Computed values

- ferroelectric lithium metaniobate, under uniaxial strain of -1% in the [11-20] direction: PET-OMAD-S (machine-learned potential) volume 10.5 Å³/atom; vs observed: unstrained LiNbO3 (R3c): volume 10.61 Å³/atom (293 K, diffraction)
- L10 TiGa, under uniaxial strain of +1.2% in the [001] direction: DFT-PBEsol volume 15.2 Å³/atom
- Sr2NbWO6 in P4/m, #83, under an applied pressure of 8 GPa: DFT (LDA) volume 11.8 Å³/atom
- Nb4As2O in P-6m2, #187: WC volume 16.6 Å³/atom
- Ti3W4 in Fmmm, #69, under uniaxial strain of +1.6% in the [001] direction: EAM (force field) volume 16.7 Å³/atom
- zinc-blende gallium mononitride in F-43m, #216: revTPSS volume 11.5 Å³/atom; vs observed: GaN (P63mc): volume 11.52 Å³/atom (diffraction)
- YGe2SbTe5 in P3m1, #156, under uniaxial strain of +2.4% in the [0001] direction: rev-vdW-DF2 volume 30.7 Å³/atom
- SnSi5 in P21/m, -1% biaxial strain in the (001) plane: DFT-PBEsol volume 21.8 Å³/atom
- hexagonal-diamond Ge in P63/mmc: GFN1-xTB (tight binding) volume 24.3 Å³/atom; vs observed: Ge (Fd-3m): volume 22.63 Å³/atom (diffraction)
- CdSn2O3 in C2/m: r2SCAN+D3(BJ)-ATM volume 17.5 Å³/atom
- Au4C3 in R-3m: PBE+D3 volume 14.6 Å³/atom
- tetrataenite (NiFe): EAM (force field) volume 10.3 Å³/atom; vs observed: volume 11.49 Å³/atom (diffraction)
- Al4TeSeS2 in P3m1: PBE+D3(BJ) volume 24.3 Å³/atom
- karrooite (magnesium dititanate): GFN1-xTB (tight binding) volume 9.9 Å³/atom; vs observed: volume 11.37 Å³/atom (diffraction)
- MoSTe in R3m, +1.2% biaxial strain in the (0001) plane: PBE+D3(BJ) volume 20.7 Å³/atom
- ReWMoO9 in P2/m, #10: DFT-PBEsol volume 14.7 Å³/atom
- beta-iron tetraphosphide in C2/c, #15, -4.5% biaxial strain parallel to (001): DFT-PBEsol volume 13.1 Å³/atom; vs observed: unstrained FeP4 (C2/c): volume 14.55 Å³/atom (diffraction)
- ZrSSe in P3m1, #156: DFT (LDA) volume 22.3 Å³/atom
- rutile HfO2 in P42/mnm: DFT-r2SCAN volume 12.4 Å³/atom; vs observed: HfO2 (P21/c): volume 11.53 Å³/atom (diffraction)
- IrCuAl6 in P-6m2, #187: DFT-r2SCAN volume 15.2 Å³/atom
- Mg2ZnO3 in P-3m1, #164, under uniaxial strain of -1.6% in the [0001] direction: DFT-PBEsol volume 9.4 Å³/atom
- 8H-zinc(II) sulfide, starting from P63mc structure 1: DFT-PBEsol volume 19.2 Å³/atom; vs observed: volume 19.71 Å³/atom (8-layer polytype, diffraction)
- rock-salt InN in Fm-3m: DFT-PBEsol volume 12.6 Å³/atom; vs observed: InN (P63mc): volume 15.39 Å³/atom (diffraction)
- Mn3Fe8Co in R32, #155, under uniaxial strain of -2.25% in the [1-100] direction: PET-OMat-S (machine-learned potential) volume 10.2 Å³/atom